Calculated properties

Q: What does DFT (PBEsol) give for Al2PAs(11-20) surface [R3m] (5.9 Å thick film)?
A: The theoretical band-gap energy is 0.26 eV.

Task: estimate the PBE+D3(BJ) result for a free-standing 2D crystal of HfSSe [P2/m] (3 ML).
Answer: theoretical band-gap energy 0.46 eV

Task: estimate the DFT (PBE) result for Nb2Mo2SeS5 [Pm].
Answer: theoretical band-gap energy 0.00 eV

Task: estimate the HSEsol result for LiSrN [P42/mmc].
Answer: theoretical band-gap energy 1.09 eV

Q: What does DFT-LDA give for the (001) surface of TiGeSi [C2/c] (8.7 Å film)?
A: The theoretical band-gap energy is 0.00 eV.

Q: What does HSE06@PBE give for Pb5S4Se [Immm]?
A: The theoretical band-gap energy is 0.81 eV.

Task: estimate the DFT-LDA result for a sheet of BiBr3 [C2/m] (1 layer).
Answer: theoretical band-gap energy 2.84 eV

Q: What does r2SCAN meta-GGA give for ZrSnGeSiO8 [Imm2]?
A: The theoretical band-gap energy is 2.76 eV.

Task: estimate the r2SCAN meta-GGA result for HgMgZn4S4Se2 [Cm].
Answer: theoretical band-gap energy 1.54 eV

Task: estimate the rVV10 result for a free-standing 2D crystal of MnFeCl4 [C2/m] (2 ML).
Answer: theoretical band-gap energy 0.00 eV

Q: What does PBEsol+D3 give for HgMg2SeTe2(100) surface [Imm2] (6.7 Å thick film)?
A: The theoretical band-gap energy is 1.84 eV.

Q: What does PBEsol+D3 give for the (110) surface of RbCl [Pm-3m] (8.2 Å film)?
A: The theoretical band-gap energy is 4.61 eV.
Experiment gives bulk RbCl (Fm-3m) a band gap of 8.3 eV.

Q: What does PBE+D4 give for a free-standing 2D crystal of CdSbSe3 [C2/m] (number of layers: 1)?
A: The theoretical band-gap energy is 0.91 eV.

Q: What does PBE0@PBE give for Ga2AlNP2(010) surface [Cm] (3.7 Å thick film)?
A: The theoretical band-gap energy is 3.83 eV.

Task: estimate the HSE06@PBE result for a free-standing 2D crystal of PbBr2 [R-3m] (number of layers: 1).
Answer: theoretical band-gap energy 3.65 eV
When bulk PbBr2 (Pnma) is measured, the band gap is 4.1 eV (8 K, two-photon excitation spectroscopy).

Task: estimate the PBE0@PBE result for GaAl4P3As2(100) surface [Imm2] (7.9 Å thick film).
Answer: theoretical band-gap energy 2.66 eV

Task: estimate the DFT (PBE) result for InScAl2O6 [Cm].
Answer: theoretical band-gap energy 3.51 eV

Q: What does DFT (PBEsol) give for Na2TaNbO6 [Fm-3m]?
A: The theoretical band-gap energy is 1.90 eV.

Q: What does AM05 give for alpha-W(110) surface (6.7 Å thick film)?
A: The theoretical band-gap energy is 0.00 eV.
As measured, bulk W (Im-3m) has a band gap of 0 eV (a metal, no gap).

Task: estimate the PBE0@PBE result for orthorhombic MgSiN2(100) surface (13.2 Å thick film).
Answer: theoretical band-gap energy 4.30 eV
Experimentally, bulk MgSiN2 (wurtzite-type superstructure, orthorhombic, Pna21) has a band gap of 5.6 eV (powder, X-ray absorption and emission spectroscopy).

Q: What does PBE+D3(BJ) give for a sheet of InGaS2 [R3m] (4 layers)?
A: The theoretical band-gap energy is 0.89 eV.

Q: What does HSE06@PBE give for KO3Br [R3m]?
A: The theoretical band-gap energy is 5.15 eV.

Q: What does r2SCAN meta-GGA give for a sheet of ScGaS3 [P3m1] (3 layers)?
A: The theoretical band-gap energy is 0.00 eV.

Q: What does DFT (PBEsol) give for EuRh2As2(100) surface [I4/mmm] (4.0 Å thick film)?
A: The theoretical band-gap energy is 0.00 eV.

Q: What does DFT (PBE) give for NbOBrI [C2]?
A: The theoretical band-gap energy is 0.72 eV.

Task: estimate the DFT (PBEsol) result for marcasite CrSb2(010) surface (16.9 Å thick film).
Answer: theoretical band-gap energy 0.00 eV
When bulk CrSb2 (Pnnm) is measured, the band gap is 0.1 eV (single crystal, activated resistivity).

Task: estimate the DFT (PBEsol) result for pyrite-type PtP2(001) surface [Pa-3] (5.7 Å thick film).
Answer: theoretical band-gap energy 0.50 eV

Q: What does HSE06 hybrid DFT give for a sheet of ThTe2I2 [C2/m] (1 layer)?
A: The theoretical band-gap energy is 2.23 eV.

Q: What does PBE0@PBE give for a free-standing 2D crystal of GeSn2S3Se3 [Cm] (2 ML)?
A: The theoretical band-gap energy is 1.75 eV.

Task: estimate the DFT (PBE) result for InGaPAs [Cm] (remark: doubtful: the gap is so narrow that the bands may be crossed or inverted).
Answer: theoretical band-gap energy 0.10 eV

Task: estimate the DFT (PBE) result for TaNb2C3(010) surface [Immm] (4.5 Å thick film).
Answer: theoretical band-gap energy 0.00 eV

Task: estimate the DFT-LDA result for GaVC2(11-20) surface [R3m] (9.9 Å thick film).
Answer: theoretical band-gap energy 0.54 eV